First-principles data

ScFe2CrN (P4/mmm, No. 123) was studied in PET-OMat-S (machine-learned potential), where its atomic volume equals 12 Å3/atom.
ordered Ag2AuTa0.5Nb0.5S4 (P-4m2, No. 115) was studied in r2SCAN-L, where its atomic volume equals 28 Å3/atom.
MgZn3O4 (P-43m) (at 6 GPa) was studied in AM05, where its atomic volume equals 11 Å3/atom.
Within MACE-MPA-0 (machine-learned potential), AgScMg4 (P4/mmm, No. 123) is found to have an atomic volume of 22 Å3/atom.
BaGeP2S8 (C2/m, No. 12) was studied in DFT-PBEsol, where its atomic volume equals 23 Å3/atom.
Within OFR2, Au8WTa (Cmmm, No. 65) is found to have an atomic volume of 17 Å3/atom.
Within rVV10, In2Ga2SSe3 (Pm) (-3% biaxial strain in the (001) plane) is found to have an atomic volume of 26 Å3/atom.
CaMgZnAl (F-43m) was studied in DFT-HSE06, where its atomic volume equals 22 Å3/atom.
SnZrSSe3 (P3m1, No. 156) was studied in HSE06+D3, where its atomic volume equals 26 Å3/atom.
Co3Ge (Pm-3m, No. 221) was studied in PET-OMat-S (machine-learned potential), where its atomic volume equals 11 Å3/atom.
Within PET-OMat-S (machine-learned potential), ordered Cd0.5Mg0.5S0.75Se0.25 (Pmm2, No. 25) is found to have an atomic volume of 25 Å3/atom.
AlLiCs2Cl6 (Fm-3m, No. 225) (0.5 GPa) was studied in WC, where its atomic volume equals 24 Å3/atom.
stannite HgCu2SiTe4 (I-42m, No. 121) was studied in HISS+SOC, where its atomic volume equals 28 Å3/atom.
Within mBEEF, AuAl (P-6m2) is found to have an atomic volume of 18 Å3/atom.
3R-CuInO2 was studied in DFT-PBEsol, where its atomic volume equals 14 Å3/atom. Experiment gives it a volume of 13.60 Å³/atom (diffraction).
Within HSEsol, IrRu5Ti2 (Amm2, No. 38) is found to have an atomic volume of 14 Å3/atom.
Within PET-OMat-S (machine-learned potential), Al2RhRu2Ti (Cmmm, No. 65) is found to have an atomic volume of 14 Å3/atom.
Within DFT-r2SCAN, ordered Mg0.4Zn0.6Se0.6S0.4 (Cm, No. 8) is found to have an atomic volume of 23 Å3/atom.
Within SevenNet-0+D3(BJ) (machine-learned potential), ScAcSeO6 (P312, No. 149) is found to have an atomic volume of 14 Å3/atom.
Within r2SCAN+SOC, Sr2Ga2Si2PN5 (P1) is found to have an atomic volume of 14 Å3/atom.
SnBa3S4 (Pmm2, No. 25) (4 GPa) was studied in DFT-PBEsol, where its atomic volume equals 27 Å3/atom.
Within DFT-HSE06, Ag3CuRb2Fr2Te4 (Cm, No. 8) is found to have an atomic volume of 36 Å3/atom.
Within DFT-PBEsol, GaInZnTe4 (I-4, No. 82) is found to have an atomic volume of 31 Å3/atom.
Te2O3F2 (P-1, No. 2) was studied in rVV10, where its atomic volume equals 15 Å3/atom.
MgZnSe2 (R-3m) was studied in SCAN+rVV10, where its atomic volume equals 19 Å3/atom.
Within N12, Zn2Hg2SeS2Te (Pm) is found to have an atomic volume of 25 Å3/atom.
Within DFT-PBEsol, Ta4GeSi (I422) is found to have an atomic volume of 16 Å3/atom.
In3AlAs3Sb (R3m) was studied in MACE-MPA-0 (machine-learned potential), where its atomic volume equals 30 Å3/atom.
β-divanadium nitride was studied in DFT-PBEsol, where its atomic volume equals 10 Å3/atom.
Within vdW-DF2, CdBaOPo (P63mc, No. 186) (+0.75% biaxial strain parallel to (10-10)) is found to have an atomic volume of 33 Å3/atom.
Within r2SCAN+SOC, ordered Sn0.5Ge0.5P (I-42d, No. 122) is found to have an atomic volume of 23 Å3/atom.
Within DFT-r2SCAN, GaAlTe3 (Cc, No. 9) (-1% biaxial strain parallel to (100)) is found to have an atomic volume of 32 Å3/atom.